At the optB88-vdW level, Hf2ZrS2Se4 (C2/m) (-1% biaxial strain in the (001) plane) shows a calculated smallest valence-to-conduction band gap at the same k-point of 0.692 eV.
At the DFT (PBEsol) level, Sr2Si3Al (P-6m2) (remark: doubtful) shows an electronic density of states near the Fermi level (within about 0.2 eV) of 0.454 states/eV per atom.
According to TPSS, WPt2 (I4/mmm) has an electronic density of states near the Fermi level (within about 0.2 eV) of 0.580 states/eV per atom and a ⟨vF⟩ of 2.296 10⁵ m/s.
At the PET-MAD-S 1.6 (machine-learned potential) level, Cs2Rb3KAt6 (Cm) shows a maximum phonon frequency at Γ (simulation cell) of 97.42 cm^-1 and a ΔE_mix vs. P-3m1 CsK2At3 and P-3m1 CsRb2At3 of 1.504 meV atom⁻¹.
At the r2SCAN meta-GGA level, CoNi3 (R-3m) ((0001)-plane biaxial strain: +0.8%) (remark: without LO-TO splitting) shows a highest optical phonon frequency at Γ of 301 cm^-1.
At the DFT (PBEsol) level, Al3NPSb (P3m1) shows an E_f of -0.27 eV/atom.
At the N12 level, AgCdSeF (P4/nmm) (at the lattice parameters of AgPbSeF) shows an electronic density of states near the Fermi level (within about 0.2 eV) of 0.161 states/eV per atom.
According to HSE06 hybrid DFT, TaGaF6 (Fm-3m) has an E_f of -3.00 eV/atom.
At the PET-OMat-S (machine-learned potential) level, Ti2AlSn (I-4m2) shows a VRH shear modulus G of 60.31 GPa, a Hill-averaged Young's modulus of 152.9 GPa, a C11 of 174.5 GPa, a C12 of 125.2 GPa, a C13 of 42.81 GPa and a C33 of 217.5 GPa.
According to r2SCAN meta-GGA, CsRbAuI (F-43m) has an effective mass of electrons of 0.43 m0.
At the r2SCAN+rVV10 level, Ga2Al5P4Sb3 (R3m) ((11-20)-plane biaxial strain: +1.5%) shows an elastic strain energy of 5.110 meV atom⁻¹ and an average in-plane stress (σxx + σyy)/2 (tensile > 0) of 2.246 GPa.
According to DFT (PBEsol), Sn2Ge3Si3 (Pm) has a polycrystalline shear wave velocity of 3.044 km/s and a Debye temperature derived from elastic moduli of 347.0 K.
According to r2SCAN0, Sc2InAlN4 (Cmmm) ((100)-plane biaxial strain: -2%) has a calculated band gap Eg of 2.94 eV.
According to TASK, Zn2SeTe (P3m1) has a harmonic mean of the directional hole effective masses of 0.329 m0.
According to N12-SX, LuZr3N4 (Pm-3m) has a calculated band gap Eg of 0.00 eV.
At the r2SCAN-L level, L12 Ag3In shows an atomic volume of 18.8 Å3/atom. Experimentally, Ag3In (Pm-3m) has a volume of 17.79 Å³/atom (diffraction).
At the DFT-LDA level, Ga2AlAsSb2 (P3m1) (+0.75% axial strain in the [0001] direction) shows an electronic density of states near the Fermi level (within about 0.2 eV) of 0.036 states/eV per atom, an elastic strain energy of 0.485 meV atom⁻¹ and a uniaxial stress (tension positive) of 0.822 GPa.
According to r2SCAN meta-GGA, SrBi2ZrO6 (R3) (6 GPa) has a static εr of 33.0.
According to DFT-LDA, PbSe (P4/nmm) (remark: without LO-TO splitting) has a highest optical phonon frequency at Γ of 105 cm^-1.
According to DFT (PBEsol), FePdNi (I4mm) (remark: without LO-TO splitting) has a highest optical phonon frequency at Γ of 280 cm^-1.
At the r2SCAN meta-GGA level, Sc3GaN4 (Cmmm) (at the lattice parameters of Sc3InN4) shows a calculated smallest valence-to-conduction band gap at the same k-point of 0.984 eV.
According to SCAN, Zr3Zn (Pm-3m) has an electronic density of states near the Fermi level (within about 0.2 eV) of 0.873 states/eV per atom.
According to DFT (PBEsol), BaRu2P2 (I4/mmm) has a density of 6.927 g/cm3, a mean nearest-neighbour distance of 2.522 angstrom, a unit-cell edge length a of 4.015 angstrom, a lattice parameter c of 11.94 angstrom and a mean Ru-site bond distance (CN = 4) of 2.305 angstrom.
At the DFT (PBEsol) level, BiSb5O8S (P1) shows a polycrystalline shear wave velocity of 1.886 km/s and a Debye temperature derived from elastic moduli of 239.1 K.